Calculated properties

Mg2Si in Fm-3m
functional: Slack's formula on r2SCAN's elastic constants
lattice thermal conductivity at room temperature from the Slack model: 61.8 W/(m K)
observed: thermal conductivity = 7.9 W/(m K) (antifluorite, lattice part)

MgS2O7 in P-1
functional: Slack's formula on r2SCAN's elastic constants
lattice thermal conductivity at room temperature from the Slack model: 1.87 W/(m K)

calcite-type ScBO3 in R-3c
functional: Slack's formula on r2SCAN's elastic constants
lattice thermal conductivity at room temperature from the Slack model: 15.0 W/(m K)
observed: thermal conductivity = 23 W/(m K) (along c, 300 K, absolute steady-state longitudinal heat flow)

scandium aluminum nitride ScAl₃N₄ in Amm2
functional: Slack's formula on r2SCAN's elastic constants
lattice thermal conductivity at room temperature from the Slack model: 18.2 W/(m K)

elpasolite-type GaNaK₂F₆
functional: Slack's formula on r2SCAN's elastic constants
lattice thermal conductivity at room temperature from the Slack model: 4.86 W/(m K)

calcium manganese fluoride CaMnF₆ in R3̄
functional: Slack's formula on r2SCAN+U's elastic constants
lattice thermal conductivity at room temperature from the Slack model: 4.4 W/(m K)

Hg2ZnS3 in Cmc21
functional: Slack's formula on r2SCAN's elastic constants
lattice thermal conductivity at room temperature from the Slack model: 0.889 W/(m K)

magnesium beryllium selenide MgBe₂Se₃ in Cmc2₁
functional: Slack's formula on r2SCAN's elastic constants
lattice thermal conductivity at room temperature from the Slack model: 4.8 W/(m K)

Ga₂CuAsTe₂ in I4̄m2
functional: Slack's formula on r2SCAN+rVV10's elastic constants
lattice thermal conductivity at room temperature from the Slack model: 5.7 W/(m K)

Sc₂TeS₂ in P3̄m1
functional: Slack's formula on r2SCAN+D3's elastic constants
lattice thermal conductivity at room temperature from the Slack model: 2.8 W/(m K)

barium aluminum nitride Ba₃Al₃N₅ in P1̄
functional: Slack's formula on r2SCAN's elastic constants
lattice thermal conductivity at room temperature from the Slack model: 3.1 W/(m K)

Al₂Ge₂O₇ in C2/c
functional: Slack's formula on r2SCAN's elastic constants
lattice thermal conductivity at room temperature from the Slack model: 7.2 W/(m K)

copper magnesium vanadium oxide CuMgVO₄ in Cmcm
functional: Slack's formula on r2SCAN's elastic constants
lattice thermal conductivity at room temperature from the Slack model: 4.53 W/(m K)

iron boride FeB₂ in Pnma
functional: Slack's formula on r2SCAN's elastic constants
lattice thermal conductivity at room temperature from the Slack model: 90.8 W/(m K)

Cr₂O₅P in Pnma
functional: Slack's formula on r2SCAN+U's elastic constants
lattice thermal conductivity at room temperature from the Slack model: 5.9 W/(m K)

wolframite-type MnMoO4 in P2/c
functional: Slack's formula on r2SCAN+U's elastic constants
lattice thermal conductivity at room temperature from the Slack model: 2.1 W/(m K)